DFT (PBEsol) gives rhombohedral barium bismuthate (+1.6% uniaxial strain parallel to [0001]) a mean atomic volume of 16.5 Å³ per atom. As measured, unstrained BaBiO3 (R-3) has a volume of 16.58 Å³/atom (diffraction).
EAM (force field) gives WPtAg in P4/nmm (+2.4% biaxial strain in the (001) plane) a mean atomic volume of 16.4 Å³ per atom.
mBEEF predicts that NbTiC in P4/nmm has a mean atomic volume of 13.4 Å³ per atom.
BEEF-vdW predicts that manganese aluminum in P4/mmm, #123 (10 GPa) has a mean atomic volume of 12.1 Å³ per atom.
PET-MAD-S 1.6 (machine-learned potential) predicts that Pd2InF8 in C2/m (+0.5% uniaxial strain along [010]) has a mean atomic volume of 13.6 Å³ per atom.
mBEEF gives Br4 Cs1 Cu2 Li1 in I222, #23 a mean atomic volume of 34.4 Å³ per atom.
r2SCAN-L predicts that GaAlN2 in R-3m (at 8 GPa) has a mean atomic volume of 8.6 Å³ per atom.
MACE-MPA-0 (machine-learned potential) gives Br2 Cl1 H1 Rb4 in P2/m, #10 a mean atomic volume of 37.1 Å³ per atom.
DFT (PBEsol) predicts that InGaAl3Sb5 in R3m has a mean atomic volume of 30.1 Å³ per atom.
BEEF-vdW predicts that rhombohedral barium titanate in R3m, #160 ((11-20) biaxial strain, ε = +1.6%) has a mean atomic volume of 14.0 Å³ per atom. In the lab, unstrained BaTiO3 (R3m) shows a volume of 12.83 Å³/atom (diffraction).
SevenNet-l3i5 (machine-learned potential) predicts that Ba2 O6 Pb1 Pt2 Sr1 in Cm, #8 ((010) biaxial strain, ε = +1.6%) has a mean atomic volume of 17.8 Å³ per atom.
rVV10 predicts that 1T-SnSe2 in P-3m1 (+3% uniaxial strain along [11-20]) has a mean atomic volume of 27.2 Å³ per atom. Measurements on unstrained SnSe2 (P-3m1) find a volume of 25.74 Å³/atom (diffraction).
DFT-LDA predicts that GeSiC2 in R3m (at 5 GPa) has a mean atomic volume of 11.1 Å³ per atom.
PET-OMat-S (machine-learned potential) predicts that Al1 C3 N1 Sn3 in Pm, #6 has a mean atomic volume of 15.1 Å³ per atom.
r2SCAN+D3(BJ) gives Ag1 H4 N1 S4 W1 in I-4, #82 a mean atomic volume of 16.6 Å³ per atom.
DFT (PBEsol) gives AlBN2 in P-4m2 (at 5 GPa) a mean atomic volume of 7.9 Å³ per atom.
SevenNet-0 (machine-learned potential) predicts that Hf2PbC in P63/mmc has a mean atomic volume of 18.2 Å³ per atom.
r2SCAN+D3(BJ) gives Al4 Br1 Cl1 I2 Te4 in P1, #1 a mean atomic volume of 35.4 Å³ per atom.
HSE06 hybrid DFT predicts that ordered NbAs0.125P0.875 in Cmm2, #35 ((010) biaxial strain, ε = +1.6%) has a mean atomic volume of 16.1 Å³ per atom.
r2SCAN+rVV10 gives PbCd5Se6 in C2/m a mean atomic volume of 23.6 Å³ per atom.
PET-OMAD-S (machine-learned potential) predicts that Ga2 In1 N5 Sc2 in C2/m, #12 has a mean atomic volume of 10.8 Å³ per atom.
DFT (PBEsol) predicts that CaMg2NSb in P4/mmm has a mean atomic volume of 18.3 Å³ per atom.
HSE06 hybrid DFT gives hafnium indium carbide in R-3m, #166 a mean atomic volume of 17.6 Å³ per atom.
DFT (PBEsol) gives Ba3 S9 Sc2 Zr1 in P-3m1, #164 a mean atomic volume of 24.2 Å³ per atom.
HSE06+D3(BJ) gives At3 Br1 N4 Ti4 in Fmm2, #42 a mean atomic volume of 20.0 Å³ per atom.
HSE06 hybrid DFT predicts that SrZn2AlSi in C2 has a mean atomic volume of 19.9 Å³ per atom.
PET-OMat-S (machine-learned potential) gives Ag1 Ga3 Sc2 in Pmm2, #25 (16 GPa) a mean atomic volume of 15.9 Å³ per atom.
DFT-LDA gives Ag1 Cd3 in Cmmm, #65 a mean atomic volume of 18.5 Å³ per atom.
optB88-vdW gives Ca1 Hf2 Pt3 in P4/mmm, #123 a mean atomic volume of 19.8 Å³ per atom.
PET-OMAD-S (machine-learned potential) gives Cd2 Cu1 in Fm-3m, #225 a mean atomic volume of 19.5 Å³ per atom.
DFT (PBEsol) predicts that MgZn3Se2Te2 in P3m1 has a mean atomic volume of 26.2 Å³ per atom.
PET-OMat-S (machine-learned potential) predicts that MnFe2Si in Fm-3m (+1.6% biaxial strain in the (110) plane) has a mean atomic volume of 11.1 Å³ per atom. When unstrained MnFe2Si (Fm-3m) is measured, the volume is 10.92 Å³/atom (diffraction).